Simulation summary

Q: What does r²SCAN give for Ag2AuCu (P4mm)?
A: The interband part of Im ε(ω) at a photon energy of 3 eV is 5.2 and the interband part of Im ε(ω) at a photon energy of 5 eV is 4.3.

Q: What does r2SCAN shifted to the HSE06 gap give for CaF6Te (Fm-3m)?
A: The long-wavelength index of refraction is 1.51, the ion-clamped dielectric constant is 2.27, the n(589 nm) is 1.53, the Abbe number (νd) is 30, the energy at which direct absorption first reaches 1 per micrometre is 5.75 eV and the computed onset energy in excess of the band gap Eg is 0.00 eV.

Task: estimate the r²SCAN result for MgPd4PtSb (P4/mmm).
Answer: computed Eg 0.0 eV

Q: What does r²SCAN give for In2NZr6 (Fm-3m)?
A: The mean Bader charge on zirconium atoms is 0.85 e, the mean Bader charge on indium atoms is -1.54 e and the mean Bader charge on nitrogen atoms is -2.01 e.

Q: What does r²SCAN give for ZnP2 (Pna21)?
A: The shear modulus of elasticity is 47.6 GPa, the Young's modulus (Y) is 118 GPa, the Poisson's ratio is 0.24, the ρ_calc is 3.58 g/cm^3, the bulk modulus B is 77.1 GPa and the AU is 0.22.
As measured, ZnP2 (P41212) has a bulk modulus of 63.6 GPa (single crystal, ultrasonic velocities). As measured, ZnP2 (P43212) has a shear modulus of 39.3 GPa (by ultrasound, on a single crystal). As measured, ZnP2 (phase not stated) has a density of 3.51 g/cm³.

Task: estimate the r²SCAN result for Y3Pd4Zn7 (C2/m).
Answer: mean Bader charge on yttrium atoms 1.74 e, mean Bader charge on palladium atoms -1.14 e and mean Bader charge on zinc atoms -0.09 e

Q: What does r²SCAN give for Zr2Fe3Ni (P63/mmc)?
A: The Zr-4d N(EF) per eV per Zr atom is 0.47, the Fe-3d N(EF) per eV per Fe atom is 0.56 and the Ni-3d N(EF) per eV per Ni atom is 0.63.

Task: estimate the r²SCAN result for Fe3TaTi2 (P4/mmm).
Answer: Ti-3d N(EF) per eV per Ti atom 0.36, Ta-5d N(EF) per eV per Ta atom 0.42 and Fe-3d N(EF) per eV per Fe atom 0.42

Q: What does r2SCAN+rVV10 give for C26H20N6O12 (P-1)?
A: The mean Bader charge on carbon atoms is 0.26 e, the mean Bader charge on hydrogen atoms is 0.17 e, the mean Bader charge on oxygen atoms is -0.74 e and the mean Bader charge on nitrogen atoms is -0.22 e.

Q: What does r²SCAN give for MoPd4Ta (Pmmm)?
A: The C11 is 360 GPa, the C12 is 206 GPa, the C13 is 115 GPa, the C22 is 322 GPa, the C23 is 191 GPa and the C33 is 393 GPa.

Q: What does r²SCAN give for Ca2NiRuSi2 (P-4m2)?
A: The calcium electric field gradient (Vzz) is 0.42 ×10²¹ V/m², the (Vxx − Vyy)/Vzz at the Ca site is 0.54, the magnitude of the Ca quadrupole coupling constant is 0.418 MHz, the highest NQR transition frequency for Ca is 0.087 MHz, the nickel electric field gradient (Vzz) is -1.41 ×10²¹ V/m² and the (Vxx − Vyy)/Vzz at the Ni site is 0.00.

Q: What does r²SCAN give for Cs2F12LiRh3 (R-3m)?
A: The energy separation between the two highest valence bands is 0.01 eV.

Task: estimate the r²SCAN result for O6RhSb2 (P42/mnm).
Answer: per-atom electron population of the occupied O(2p) states 4.9 and barycentre of the filled part of the O 2p band referenced to the Fermi energy -5.84 eV

Task: estimate the r²SCAN result for MgHf5Zn6 (Immm).
Answer: reflectance at a wavelength of 450 nm 54 %, reflectance at a wavelength of 550 nm 55 %, reflectance at a wavelength of 633 nm 54 % and reflectance at a wavelength of 650 nm 54 %

Q: What does r²SCAN give for AlIr2O6 (P321)?
A: The net magnetization is 0.0 μB/atom.

Q: What does r²SCAN give for Bi2CaPd2 (P21/m)?
A: The bare conduction-electron plasma energy Ep is 3.92 eV, the unscreened plasma energy (minimum over polarisation directions) is 2.66 eV, the lowest plasmon energy ħω_pl is 11.02 eV, the localised surface plasmon Q factor (−ε1/ε2) for 633 nm light is 0.21, the solar-weighted absorptance of an optically thick sample is 43 % and the visible transmittance T_vis at a film thickness of 10 nm is 38 %.